When O6 Pb1 Sn2 Sr1 (P4/mmm) is calculated with PBE, the ΔEf is -1.74 eV atom⁻¹. We ran r2SCAN on Pb4FeTaO8 (Cmmm) (remark: doubtful: it includes the strain energy of another functional's geometry) and found that its ΔEf is -1.78 eV atom⁻¹. Experimentally, Sb2Se3 (Pnma) has a formation enthalpy of -128.7 kJ/mol, or -0.26678 eV/atom (298.15 K). We ran PBEsol on antimony selenide (Sb₂Se₃) (P2₁/m) (remark: doubtful: it includes the strain energy of another functional's geometry) and found that its ΔEf is -0.22 eV atom⁻¹. When Nb1 O8 Zr3 (R-3m) is calculated with SevenNet-0 (machine-learned potential), the ΔEf is -3.06 eV atom⁻¹. We ran r2SCAN on Br2 P2 Y2 Zn1 (R3m) and found that its ΔEf is -1.36 eV atom⁻¹. When PdS2 (Pbca) is measured, the formation enthalpy is -18.7 kcal/mol (298 K). We ran PET-MAD-S 1.6 (machine-learned potential) on palladium disulfide (PdS₂) (Pbca) (remark: doubtful: it includes the strain energy of another functional's geometry) and found that its ΔEf is -0.36 eV atom⁻¹. When Ag1 F1 In1 N1 (P3m1) is calculated with PET-MAD-S 1.6 (machine-learned potential) (remark: doubtful: it includes the strain energy of another functional's geometry), the ΔEf is -0.06 eV atom⁻¹. When As6 Pr5 V2 (Pbam) is calculated with PBE, the ΔEf is -0.99 eV atom⁻¹. When Br1 Hg1 P1 Sr1 (Pmm2) is calculated with revPBE+D3(BJ), the ΔEf is -0.90 eV atom⁻¹. We ran PBEsol+D3(BJ) on Au1 Ge2 Zn2 (Ccc2) (remark: doubtful: it includes the strain energy of another functional's geometry) and found that its ΔEf is 0.11 eV atom⁻¹. We ran LDA on Nb2 O6 Sr1 Ta1 (Amm2) and found that its ΔEf is -2.66 eV atom⁻¹. We ran LDA on Ge2 Si1 Ta1 (P3m1) (remark: doubtful: it includes the strain energy of another functional's geometry) and found that its ΔEf is 0.66 eV atom⁻¹. We ran PBEsol on F5 O1 Sn2 (C2/m) and found that its ΔEf is -2.31 eV atom⁻¹. When C2 Si1 Ta1 (R3m) is calculated with LAK (remark: doubtful: it includes the strain energy of another functional's geometry), the ΔEf is 0.03 eV atom⁻¹. When Cs2Ag2CrO4 (C2/m) is calculated with PBE+U, the ΔEf is -1.12 eV atom⁻¹. We ran PBE on Ga1 In2 P1 Sb2 (C2/m) and found that its ΔEf is 0.03 eV atom⁻¹. Experiment gives LiFePO4 (Pnma) a formation enthalpy of -1616 kJ/mol (high-temperature drop calorimetry). When lithium iron phosphate (LiFePO₄) (Fdd2) (spins ferromagnetic) is calculated with LAK (remark: doubtful: it includes the strain energy of another functional's geometry), the ΔEf is -2.27 eV atom⁻¹. We ran MS2 on Fe1 La4 Mn3 Si4 (I-42m) (remark: doubtful: it includes the strain energy of another functional's geometry) and found that its ΔEf is -0.45 eV atom⁻¹. We ran AM05 on Cd3 Hg2 Te5 (R3m) and found that its ΔEf is -0.30 eV atom⁻¹. We ran WC on Li3La (Fm-3m) and found that its ΔEf is 0.23 eV atom⁻¹. When K1 La1 O6 Ti2 (Pmm2) is calculated with PBEsol, the ΔEf is -3.14 eV atom⁻¹. We ran MACE-MPA-0 (machine-learned potential) on Ba2 O6 Pb1 Ru1 (P4/mmm) and found that its ΔEf is -1.83 eV atom⁻¹. When FeNiF4 (Cmmm) is calculated with PBE, the ΔEf is -1.81 eV atom⁻¹. When Al1 In4 P5 (R3m) is calculated with PBEsol, the ΔEf is -0.27 eV atom⁻¹. When VWCN (Pmm2) is calculated with SevenNet-l3i5 (machine-learned potential), the ΔEf is -0.55 eV atom⁻¹. When In4TeSeS2 (Pm) is calculated with rSCAN (remark: doubtful: it includes the strain energy of another functional's geometry), the ΔEf is -0.58 eV atom⁻¹. We ran SevenNet-l3i5 (machine-learned potential) on O6 Sr2 Ti1 Zr1 (P4/mmm) and found that its ΔEf is -3.15 eV atom⁻¹. When Mg1 O4 Zn3 (Imm2) is calculated with PBE+D3(BJ) (remark: doubtful: it includes the strain energy of another functional's geometry), the ΔEf is -1.71 eV atom⁻¹. When Al1 N3 Zr2 (I4/mmm) is calculated with PBEsol, the ΔEf is -1.61 eV atom⁻¹. We ran MACE-MPA-0 (machine-learned potential) on Co2 Se4 Zn1 (Fd-3m) and found that its ΔEf is -0.39 eV atom⁻¹. When SnO2 (P42/mnm) is measured, the formation enthalpy is -577.6 kJ/mol (298 K). We ran LDA on rutile tin dioxide and found that its ΔEf is -2.04 eV atom⁻¹. We ran PBE on Zr4VC5 (R-3m) (remark: doubtful: it includes the strain energy of another functional's geometry) and found that its ΔEf is -0.78 eV atom⁻¹.